First-principles data

Q: What does r2SCAN+rVV10 give for Sc2SeS2 (space group No. 70)?
A: The volume is 22.0 Å³ per atom.

Q: What does DFT-r2SCAN give for the (001) surface of LaRu2Si2 (space group I4/mmm)?
A: The surface formation energy is 1.36 J m-2.

Task: estimate the Boltzmann equation in r2SCAN result for SnS2 (space group No. 227).
Answer: r2SCAN BTE coherent share of κ_lat at room temperature 5.00 %, κL,max/κL,min at room temperature (r2SCAN, BTE) 1.00, κ_lat along the lowest-conductivity axis (T = 300 K, BTE, r²SCAN) 6.50 W m-1 K-1, mean fractional phonon linewidth ⟨Γ/ω⟩ at room temperature from r²SCAN 1.9 % and Tr(κL)/3 (r2SCAN, T = 300 K) 6.5 W m-1 K-1
In the lab, SnS2 (P-3m1) shows a thermal conductivity of 3.45 W/(m K) (nanostructure, 16 nm, in the basal plane, 295 K, microfabricated thermoelectric measurement platform).

Task: estimate the DFT-HSE06 result for V4Sr4O11 (space group No. 166).
Answer: calculated band gap Eg 2.11 eV

Task: estimate the r2SCAN+U result for V3ZnO7 (space group No. 62).
Answer: shear modulus 38 GPa and modulus of elasticity 98 GPa

Q: What does DFT-r2SCAN give for the (01-12) surface of Sc3AsS2 (space group P-3m1)?
A: The surface formation energy is 0.64 J m-2.

Q: What does DFT-r2SCAN give for AlScMgO4 (space group No. 160)?
A: The lattice thermal conductivity along the most conductive direction at room temperature (BTE, r2SCAN) is 25.94 W m-1 K-1.

Task: estimate the DFT-HSE06 result for SnGa2MgN4 (space group No. 121).
Answer: volume 12.5 Å³ per atom

Q: What does DFT-r2SCAN give for AgErGe (space group No. 189) (remark: 4f levels left out)?
A: The calculated band gap Eg is 0.00 eV.
In the lab, it shows a band gap of 0 eV (metallic, no gap).

Task: estimate the DFT-r2SCAN result for GaTb (space group No. 63).
Answer: crystallographic density Dx 7.90 g cm⁻³, energy above the lowest-energy combination of other phases -38 meV atom⁻¹ and DOS at EF 0.57 per eV per atom

Q: What does r2SCAN+rVV10 give for the (11-20) surface plane of alpha-AlLi3H6?
A: The surface formation energy is 0.53 J m-2.

Q: What does DFT-r2SCAN give for the (10-13) surface plane of CuYCaAs2 (space group No. 186)?
A: The surface formation energy is 1.15 J m-2.

Task: estimate the r2SCAN+rVV10 result for the (102) surface plane of HgMgGe2P4 (space group No. 82).
Answer: surface formation energy 0.89 J m-2

Task: estimate the DFT-r2SCAN result for LaTlS2 (space group No. 166).
Answer: shear modulus 23 GPa and modulus of elasticity 58 GPa

Q: What does r2SCAN+rVV10 give for NiAs-type ScTe (space group P63/mmc)?
A: The calculated band gap Eg is 0.00 eV.

Task: estimate the DFT-r2SCAN result for AlRb6Sb3 (space group No. 11).
Answer: shear modulus 7 GPa and modulus of elasticity 19 GPa

Q: What does r2SCAN+rVV10 give for Al2MgSiN4 (space group No. 31)?
A: The crystallographic density Dx is 3.22 g cm⁻³, the energy above the lowest-energy combination of other phases is 4 meV atom⁻¹ and the cohesive energy is 5.71 eV atom⁻¹.

Task: estimate the DFT-r2SCAN result for Ca2RhO3 (space group Immm).
Answer: heat of formation -2.36 eV atom⁻¹

Q: What does DFT-r2SCAN give for SnAg2Te2Se (space group No. 36)?
A: The volume is 31.6 Å³ per atom.

Task: estimate the DFT-r2SCAN result for the (110) surface of double perovskite Ba2MgWO6 (space group Fm-3m).
Answer: IP 5.75 eV

Q: What does r2SCAN's bands fitted to HSE06's (with spin-orbit coupling) give for Ga4GeSb2Se (space group No. 121)?
A: The Eg used (HSE06+SOC) is 0.52 eV.

Task: estimate the DFT-r2SCAN result for HgNa2F6 (space group No. 58).
Answer: bulk modulus K 18 GPa

Q: What does Boltzmann equation in r2SCAN+rVV10 give for ZnErCsTe3 (space group No. 63)?
A: The relative coherence contribution to the lattice thermal conductivity at room temperature (dispersion-corrected r2SCAN) is 6.27 %, the κL,max/κL,min at room temperature (r2SCAN, BTE) is 3.92, the κ_lat along the lowest-conductivity axis (T = 300 K, BTE, r²SCAN) is 0.48 W m-1 K-1, the mean relative phonon linewidth at room temperature (dispersion-corrected r2SCAN) is 2.1 % and the directionally averaged lattice thermal conductivity κL at room temperature from the r2SCAN phonon BTE is 1.19 W m-1 K-1.

Task: estimate the HSE06, on the structure from r2SCAN+U result for MgNiGe2O6 (space group R3).
Answer: electronic dielectric constant 3.68